Simulation summary

* C2Hf2N3Zr3 in I4/mmm, #139: r²SCAN volume 12 Å³/atom
* ordered In0.625Ga0.375Te0.25Se0.75 in Cm, #8: HSE06+D3 volume 30 Å³/atom
* Al2Cu3Hf2Ni in P3m1, #156: r²SCAN volume 15 Å³/atom
* Ge5Se12Sn in C2, #5: GGA-PBEsol volume 29 Å³/atom
* C6NbTi5 in C2/m, #12: PET-OMat-S (machine-learned potential) volume 10 Å³/atom
* cadmium metaniobate (CdNb2O6) in Amm2, #38: SG4 volume 20 Å³/atom
* Au2Ge2Sr in Fmmm, #69: GGA-PBEsol volume 21 Å³/atom; vs experimental value: Au2Ge2Sr (I4/mmm): volume 21.05 Å³/atom (diffraction)
* ordered CaNbSn0.25Ge0.75 in Amm2, #38: r²SCAN volume 23 Å³/atom